Q: What does PET-OMAD-S (machine-learned potential) give for LaMg₅ [F4̄3m] (remark: without LO-TO splitting)?
A: The top optical phonon is 321 cm-1.

Task: estimate the HSE06 result for In2SnO [P63/mmc].
Answer: calculated band gap 0.0 eV

Q: What does PBEsol give for TlC4O2F2 [P-1] (-0.75% uniaxial strain along [010])?
A: The volume is 14 Å³/atom.
In the lab, unstrained TlC4O2F2 (P-1) shows a volume of 13.59 Å³/atom (293 K, diffraction).

Q: What does HSE06 give for Hf₂FeSi [Amm2] (remark: doubtful: the cells may be in different spin or electronic states, so their differences needn't come from the stated change)?
A: The energy of formation is -0.3 eV/atom.

Q: What does HSE06 give for Co₂Ag₂CuNi [C2/m] (remark: doubtful: it includes the strain energy of another functional's geometry)?
A: The energy of formation is 0.1 eV/atom.

Task: estimate the PET-MAD-S 1.6 (machine-learned potential) result for Ti₇W₅ [Cmmm] (under biaxial strain of -1.5% in the (001) plane).
Answer: energy relative to the unstrained cell 3.915 meV/atom and mean in-plane stress, positive in tension -2.602 GPa

Q: What does SCAN0 give for AgAlGeS₄ [I4̄] (ε_[001] = -1%, uniaxial)?
A: The calculated band gap is 4.1 eV.

Q: What does PET-MAD-S 1.6 (machine-learned potential) give for Y2AsSb [P-3m1]?
A: The volume is 28 Å³/atom.

Q: What does HSE06 give for YScTi₂V₂Ir₄ [C222] (-4.5% biaxial strain parallel to (001), zero out-of-plane strain)?
A: The calculated band gap is 0.0 eV.

Task: estimate the MACE-MPA-0 (machine-learned potential) result for AuCu3-type PuAl₃ (under biaxial strain of +4.5% in the (001) plane).
Answer: energy relative to the unstrained cell 33.76 meV/atom and mean in-plane stress, positive in tension 5.559 GPa

Q: What does PBEsol give for KLuO₂ [P6₃/mmc]?
A: The mean electron mass is 0.39 m_e.

Q: What does HSE06+D3(BJ) give for HfTiVTe6 [P3m1]?
A: The largest spin moment on one atom is 1.853 μB.